DFT results

| compound | symmetry | case | theory | remark | result | measured |
|---|---|---|---|---|---|---|
| TaW₂Mo₂C₅ | P3m1, #156 | ordered, space group P3m1, 20% unlike pairs | GGA-PBEsol | - | density of states within about 0.4 eV of the Fermi level 0.293 states/eV per atom; energy relative to the P3m1 order with 7% unlike pairs 0.341 meV/atom | - |
| Mg₃CdZn₄O₈ | Pm, #6 | +2% uniaxial deformation along [001] | r²SCANh | - | theoretical smallest direct gap 2.181 eV | - |
| Mg₂SnGeO₄ | Cm, #8 | - | LDA | doubtful | hole mass (harmonic mean over directions) 0.658 m_e | - |
| titanium monosilicide | Cmmm, #65 | (010) plane strained biaxially by +3% | RPBE | - | lowest optical phonon at the zone centre (negative if imaginary) 162.5 cm⁻¹ | - |
| PbMgSSe | Pmm2, #25 | - | GGA-PBE | - | density 5.359 g/cm³; mean distance to the nearest neighbour 2.671 Å; lattice constant a 4.229 Å; lattice constant b 5.652 Å; lattice constant c 4.440 Å; mean distance from the Mg site to its 6 nearest neighbours 3.050 Å | - |
| Hf₆AlBSb | P-6, #174 | at the lattice parameters of Ti₆AlBSb | GGA-PBE | - | density of states within about 0.2 eV of the Fermi level 0.583 states/eV per atom | - |
| GaAlAsSb | P3m1 | at 1 GPa | CHGNet 0.3.0 (machine-learned potential) | without LO-TO splitting | top optical phonon 235 cm-1 | - |
| Sr₂ZrRuO₆ | C2/m, #12 | - | LDA (VWN) | - | theoretical band gap 0.00 eV | - |
| TaWRh3Cu | R3m | - | r²SCAN | doubtful: it includes the strain energy of another functional's geometry | energy of formation 0.05 eV/atom | - |
| Zn₇HgSe₆Te₂ | Amm2, #38 | at the lattice parameters of Cd₇HgSe₆Te₂ | GGA-PBEsol | - | mean distance to the nearest neighbour 2.630 Å; mean distance from the Zn site to its 4 nearest neighbours 2.664 Å | - |
| HfZr₂SiS₈ | P-4m2, #115 | - | GGA-PBE | - | density 4.407 g/cm³; mean distance to the nearest neighbour 2.476 Å; lattice constant a 4.312 Å; lattice constant c 13.08 Å; mean distance from the Si site to its 4 nearest neighbours 2.422 Å | - |
| CuGaBr₄ | P2/m, #10 | - | PET-OMAD-S+D3(BJ) (machine-learned potential) | - | bulk modulus 28 GPa | - |
| L12 Fe₃Pt | - | +2% uniaxial deformation along [001] | GGA-PBEsol | - | density of states within about 0.2 eV of the Fermi level 1.139 states/eV per atom; spin polarisation near the Fermi level -40.89 %; largest spin moment on one atom 2.563 μB; energy relative to the unstrained cell 1.201 meV/atom; uniaxial stress, positive in tension 1.416 GPa | unstrained Fe3Pt (Pm-3m): ordered moment 2.7 μB (for Fe) |
| AlB2-type ThNi₂ | - | - | LDA (VWN) | - | theoretical band gap 0.00 eV | - |
| Bi2Te3 | R-3m | +1% biaxial strain in the (0001) plane, other dimensions held | PBE+D3 | - | energy relative to the unstrained cell 1.958 meV/atom; mean in-plane stress, positive in tension 0.883 GPa | - |
| Ni2Cu3 | C2/m | +1.5% biaxial strain in the (100) plane | GGA-PBE | - | energy relative to the unstrained cell 4.266 meV/atom; mean in-plane stress, positive in tension 3.879 GPa | - |
| VSn2S6 | - | sheet | revPBE | - | theoretical band gap 0.00 eV | - |
| WMoSe₃Te | P3m1, #156 | ε = -4.5% along [1-100], all other strain components zero | HSE06@PBE | - | theoretical band gap 1.08 eV | - |
| rock-salt CsBr | Fm-3m | - | GW (G0W0@PBE) | - | theoretical band gap 6.74 eV | CsBr (Pm-3m): band gap 7.3 eV |
| aluminum monosulfide | - | nanosheet, at the lattice parameters of GaS | optB88-vdW | - | lowest optical phonon at the zone centre (negative if imaginary) 85.44 cm⁻¹ | - |
| InGa2Bi3 | P3m1 | - | PET-OMAD-S (machine-learned potential) | - | lowest optical phonon at the zone centre (negative if imaginary) 21.09 cm⁻¹ | - |
| Li2GeMoO6 | R-3 | - | LDA | - | theoretical band gap 2.32 eV | - |
| ZrO2 | P42/nmc | at 1.5 GPa | HSE03 | - | theoretical smallest direct gap 5.557 eV | ZrO2 (tetragonal, P42/nmc): smallest direct gap 5.87 eV (film, nanostructure, 5 nm layers in Al2O3 nanolaminate, Al2O3 absorption subtracted, optical transmission and reflection) |
| Ti₂TaVSi₄ | Pmmm, #47 | +1.2% uniaxial deformation along [100] | GGA-PBEsol | - | longest distance from Ta to its first shell of neighbours 2.869 Å; mean transverse strain -0.426 % | - |
| In2Al4N3As3 | Cm | - | WC | - | energy of formation -0.52 eV/atom | - |
| NaGe₃P₃ | Pmc2₁, #26 | - | PBE+D3 | - | mean electron mass 0.40 m_e | - |
| Cs2O | R-3m | -3% uniaxial strain along [1-100] | HSE06@PBE | - | theoretical band gap 1.83 eV | Cs2O (R-3m): band gap 2.0 eV (n-type) |
| ordered In₀.₇₅Ga₀.₂₅P | Pmm2, #25 | (001) plane strained biaxially by -1.5% | r²SCAN | - | theoretical band gap 1.29 eV | In0.75Ga0.25P (P63mc): band gap 1.6 eV (nanostructure, 10 K, photoluminescence assigned to band-to-band emission) |
| Na₆SbBi | P-6m2, #187 | +1% uniaxial deformation along [0001] | GGA-PBEsol | - | mean transverse strain -0.071 % | - |
| Zr₂NiCo₃ | R-3m, #166 | - | EAM (force field) | without LO-TO splitting | top optical phonon 378 cm-1 | - |
| HfRuN2 | P3m1 | on the lattice of HfNbN2 | GGA-PBE | doubtful: the cells may differ in a second way, such as a distortion that only some of them made, so their differences needn't come from the stated change | density of states within about 0.2 eV of the Fermi level 0.216 states/eV per atom | - |
| 2H graphite (carbon) | - | - | GFN1-xTB (tight binding) | - | volume 8.6 Å³/atom | volume 8.82 Å³/atom (diffraction) |